First-principles data

TiTaFePt (F-43m) by EAM (force field) => lowest optical phonon at the zone centre (negative if imaginary) 132.2 cm⁻¹
triclinic C₁₄H₄Se₁₂ (P1̄), at the lattice parameters of C₁₄H₄S₁₂ by HSE06+D3(BJ) => calculated band gap 1.28 eV
tetragonal KMg₄PAs₂ (P4/mmm), under 1 GPa pressure by HSE06 => volume 24.0 Å³ per atom
Sc2NbVO8 (Amm2) by DD-RSH-CAM => calculated band gap 6.29 eV
monoclinic Ca₃In₂As₄ (C2/m) by r2SCAN+SOC => hole mass (harmonic mean over directions) 0.505 m_e
trigonal SrHfP₂O₈ (P3̄) by PBEsol => volume 13.8 Å³ per atom
monoclinic SrHOI (C2/m) by PBE0-1/3 => calculated smallest direct gap 6.292 eV
monoclinic CoCu₅ (C2/m), at the lattice parameters of CoNi₅ by PBEsol => density of states within about 0.2 eV of the Fermi level 0.823 states/eV per atom, spin polarisation near the Fermi level -55.05 %, largest spin moment on one atom 1.029 μB
tetragonal V₄Co₅Sb₅ (I4̄), +2% biaxial (100) strain at constant perpendicular cell length by r²SCAN (remark: doubtful) => mean electron effective mass 1.24 electron masses
C4H11NO2Te (Pmn21) by rVV10 => volume 9.2 Å³ per atom
cubic CaTiF₆ (Fm3̄m) by HSE06 => calculated smallest direct gap 7.072 eV
rhombohedral In₂Al₅P₅Sb₂ (R3m) by MACE-MPA-0 (machine-learned potential) (remark: without LO-TO splitting) => highest zone-center phonon frequency 421 cm⁻¹
trigonal Hf₃ZrC₂S₂ (P3m1) by r²SCAN => volume 15.0 Å³ per atom
hexagonal TaAg₂ (P6₄22) by PET-MAD-S 1.6 (machine-learned potential) => elastic constant C11 256.8 GPa, elastic constant C12 135.2 GPa, elastic constant C13 100.7 GPa, elastic constant C33 252.8 GPa, elastic constant C44 -251.8 GPa
trigonal Cd₂Al₂S₂Se₃ (P3̄m1) by HSE06+D3(BJ) (remark: doubtful: it includes the strain energy of another functional's geometry) => formation energy -0.90 eV per atom
rhombohedral NaScS₂ (R3̄m), [112̄0] axis strained uniaxially by +3% by QSGW => calculated band gap 3.83 eV
tetragonal In₂Te₃ (I4₁md) by PBEsol => lattice constant a 8.044 Å, lattice constant c 12.56 Å, density 5.003 g/cm³, mean distance to the nearest neighbour 2.763 Å [experiment: In2Te3 (F-43m): density 5.798 g/cm³ (X-ray)]
monoclinic LaO₂ (C2/m) by SevenNet-l3i5 (machine-learned potential) => formation energy -2.93 eV per atom
tetragonal KLiSn₄Cl₁₀ (I422), under 1.5 GPa pressure by revTPSS => mean electron effective mass 0.55 electron masses
orthorhombic Cs₄F₃Br (Pmmm) by vdW-DF-cx => calculated band gap 4.75 eV
trigonal Hf₂Ni₄ZnGa (P3̄m1), [11̄00] axis strained uniaxially by -0.8% by PBEsol => volume 13.8 Å³ per atom
tetragonal MgRuCo₂C (P4/mmm) by PBEsol (remark: without LO-TO splitting) => highest zone-center phonon frequency 612 cm⁻¹
tetragonal BaCaPd₂Si₂ (P4mm) by LAK => calculated band gap 0.00 eV
tetragonal La₂Ni₄GaAl₃ (P4̄m2), at the lattice parameters of La₂Pt₄GaAl₃ by HSE06 => density of states within about 0.2 eV of the Fermi level 0.693 states/eV per atom
orthorhombic AgAlSe₂ (Ibam) by LDA => mean electron effective mass 0.20 electron masses
tetragonal YbLa₂O₄I (P4/mmm) by HSE06 (remark: 4f levels left out) => calculated band gap 3.93 eV
rhombohedral Mg₃Hg₄Se₇ (R3m), R3m-ordered, unlike-pair fraction 29% by r2SCAN+D3(BJ) => volume 27.7 Å³ per atom
orthorhombic ZnGaF₅ (Immm), [100] axis strained uniaxially by +1.5% by HSE06 => calculated smallest direct gap 6.704 eV, uniaxial stress, positive in tension 2.814 GPa
cubic antiperovskite Ca₃GeO, under 3 GPa pressure by r²SCAN => volume 20.1 Å³ per atom [experiment: Ca3GeO (Pm-3m) at ambient pressure: volume 21.14 Å³/atom (diffraction)]
orthorhombic KAsHf₂O₆ (Amm2), under 6 GPa pressure by PBE0@PBE => calculated smallest direct gap 6.093 eV
orthorhombic SiS₂ (Ibam), [001] axis strained uniaxially by +1% by rev-vdW-DF2 (remark: doubtful: it relaxed to a cell whose proportions differ from the given one's by over 8%) => energy relative to the unstrained cell 0.831 meV/atom, uniaxial stress, positive in tension 1.255 GPa
orthorhombic Pd₄In₃Sb (Cmmm), at the lattice parameters of Au₄In₃Sb by r²SCAN => mean distance to the nearest neighbour 2.824 Å, mean distance from the Pd site to its 6 nearest neighbours 2.843 Å